Computed values

At the PBEsol+D3 level, calcium sulphate (CaSO4) (F-43m, No. 216) (under 2 GPa pressure) shows a calculated lowest direct band-gap energy E_dir of 5.290 eV. At the PBEsol level, Cs3NbO8 (I-42m, No. 121) (at the lattice parameters of Rb3NbO8) shows a calculated lowest direct band-gap energy E_dir of 2.918 eV. According to HSE06+D3(BJ), Al5Sb3As2 (I-4m2) has a calculated lowest direct band-gap energy E_dir of 1.800 eV. At the PBEsol level, Ti3SiO8 (C2/m, No. 12) shows a calculated lowest direct band-gap energy E_dir of 1.432 eV. In the lab, In0.5Ga1.5O3 (alloy, monoclinic beta-Ga2O3 type (dominant), C2/m) shows a band gap of 4.55 eV (film). According to HSE06@PBE, InGa3O6 (Cm, No. 8) (-3% [100] uniaxial strain, lateral dimensions fixed) has a calculated lowest direct band-gap energy E_dir of 3.522 eV. Experimentally, WSSe (alloy, P63/mmc) has an optical gap of 1.77 eV (1 layer, micro-photoluminescence peak). According to LDA, WSSe (P-3m1, No. 164) (-2.4% [1-100] uniaxial strain) has a calculated lowest direct band-gap energy E_dir of 1.822 eV. At the PBE level, GeSi2N4 (Pm, No. 6) ((001) in-plane biaxial strain of -2%) shows a calculated lowest direct band-gap energy E_dir of 3.574 eV. According to GW (G₀W₀@PBE), Na2ClBr (R-3m, No. 166) ((10-10) in-plane biaxial strain of +2%) has a calculated lowest direct band-gap energy E_dir of 6.694 eV. According to LDA, InAl2N3 (Cc) (+0.75% biaxial strain in the (010) plane) has a calculated lowest direct band-gap energy E_dir of 2.017 eV. According to PBEsol, Ca2ZnO2Cl2 (I4/mmm, No. 139) (under 15 GPa pressure) has a calculated lowest direct band-gap energy E_dir of 3.039 eV. Experimentally, CaF2 (Fm-3m) has a smallest direct gap of 12.1 eV (far-UV reflectance). At the PBEsol level, calcium difluoride (CaF2) (Fm-3m, No. 225) shows a calculated lowest direct band-gap energy E_dir of 7.334 eV. At the rSCAN level, CaBaS2 (R-3m, No. 166) shows a calculated lowest direct band-gap energy E_dir of 2.872 eV.